Hf5NiSn3(0001) surface (P63/mcm), without spin polarization
functional: r²SCAN
WF: 3.5 eV

Zr3Pt4 (R-3)
functional: r²SCAN
remark: −1.89 eV and −1.69 eV on other faces
r²SCAN adsorption energy of CO: -2.233 eV

Ag2CdSnSe2S2 (C2), Ge on S's site
functional: r2SCAN+rVV10, against HSE06's band edges
donor transition level below the conduction band minimum: 0.80 eV
depth of the defect's deepest level from the nearer band edge: 0.22 eV
defect-related photoluminescence (PL) peak energy: 0.63 eV
classical capture barrier: 0.61 eV

Bi2TeSe6(201) surface (C2/m)
functional: r2SCAN+D4
surface energy: 0.2 J/m^2

Gd4SiS3 (I4/mmm)
functional: r²SCAN
shear modulus: 56 GPa
Young's modulus E: 138 GPa

C15b Laves phase CaMgNi4
functional: r²SCAN
minimum site-exchange energy of two unlike atoms: 0.04 eV

Nb5W3 (R3m)
functional: r²SCAN
magnetization M: 0.0 μB/atom

InGeTe2 (R-3m)
functional: r²SCAN
formation energy per atom: -0.2 eV per atom

Ag2HgGeTeSe3 (Cm), (010) surface
functional: the study of adsorption in HSE06+D4 (starting from r2SCAN+rVV10's structures)
O adsorption energy (HSE06+D4): 1.42 eV
S adsorption energy (HSE06+D4): 0.44 eV
oxygen adsorption energy minus sulfur adsorption energy using HSE06 with the D4 dispersion correction: 0.986 eV

La3CoGe3 (C2/m)
functional: r²SCAN
magnetization M: 0.0 μB/atom

KZrS2F (P21/m)
functional: HSE
computed E_gap: 2.6 eV

Si5O(PO4)6 (R-3), (0001) surface
functional: r²SCAN
surface energy: 1.4 J/m^2

TaW3B4 (Pmm2), (013) surface
functional: GGA-PBEsol
surface energy: 3.0 J/m^2

ilmenite magnesium metastannate
functional: HSE
computed E_gap: 4.5 eV
measured: MgSnO3 (phase not stated): optical gap = 3.38 eV (film, direct allowed, spray-deposited from 1:1 Mg:Sn solution, annealed at 500 C, Tauc plot)

YMg8Cu4 (I4/mmm), (310) surface
functional: r²SCAN
surface energy: 1.1 J/m^2

Ca3Au2Bi2 (Immm)
functional: r2SCAN+rVV10
shear modulus: 12 GPa
Young's modulus E: 33 GPa

α-germanium(II) selenide (Pnma)
functional: evGW0
computed E_gap: 1.6 eV
measured: band gap = 1.2 eV (optical)

Cd4TeSeS2 (I-42m)
functional: G0W0 from r2SCAN (with r2SCAN's spin-orbit coupling added)
computed minimum direct band gap (G0W0+SOC): 1.68 eV
computed energy difference between the lowest direct and fundamental quasiparticle gaps (G₀W₀ including spin–orbit coupling): 0.00 eV

Sc3S4 (P63/m)
functional: r²SCAN
cell volume per atom: 23 Å^3/atom

purple plague (AuAl2) (Fm-3m)
functional: r²SCAN
r.m.s. velocity on the Fermi surface: 11.93 10⁵ m/s
unscreened plasma frequency along a: 7.77 eV
plasma frequency ωp along b: 7.77 eV
ħω_p,c: 7.77 eV

Co2ZnSi (P4/mmm), (001) surface
functional: r²SCAN
WF: 4.3 eV

V2Ga5 (P4/mbm), (201) surface
functional: r²SCAN
surface energy: 1.5 J/m^2

Hf3Co8Cu (R3m)
functional: r²SCAN
minimum site-exchange energy of two unlike atoms: -0.77 eV

aluminium arsenite (R-3)
functional: HSE
computed direct gap Eg^dir: 6.14 eV
computed electronic band gap Eg with SOC included: 5.54 eV
crystal density: 3.43 g/cm³
ΔE vs. competing phases: -6 meV atom⁻¹

CuSbS3 (P21/c)
functional: HSE
computed direct gap Eg^dir: 1.61 eV
computed electronic band gap Eg with SOC included: 1.53 eV
crystal density: 3.67 g/cm³
ΔE vs. competing phases: 134 meV atom⁻¹

Ag2VO2(AsO4) (P-1)
functional: r²SCAN
crystal density: 5.55 g/cm³
ΔE vs. competing phases: 3 meV atom⁻¹
cohesive energy per atom: 4.43 eV per atom

Tb3Au3Ga8 (Immm), (011) surface
functional: r²SCAN
surface energy: 1.0 J/m^2

WSi35C36 (P3m1)
functional: r²SCAN
magnetization M: 0.0 μB/atom

Al2CS (P-3m1), scheme: MBD-FI, parts: layers
functional: HSE06+MBD-FI (on r2SCAN+rVV10's structures)
E_exf (HSE06+MBD-FI): 12.3 meV Å⁻²

NaGdCu6O8 (Pm-3)
functional: r2SCAN+U (on a learned potential's structures, which DFT didn't relax again where its forces were small, with any size correction from that potential's own relaxations)
remark: here with no correction for the supercell's size
migration energy for vacancy-mediated O diffusion along the most favorable pathway: 0.74 eV

Ba6Ca7 (R-3m)
functional: GGA-PBEsol
bulk modulus B: 13 GPa

Na4HfSe4 (P42/nmc), face: (0 0 1)
functional: r2SCAN+rVV10, with faces that a learned potential relaxed and DFT didn't
5 nm particle formation energy from slabs optimized with a machine learning potential rather than DFT: -1.285 eV per atom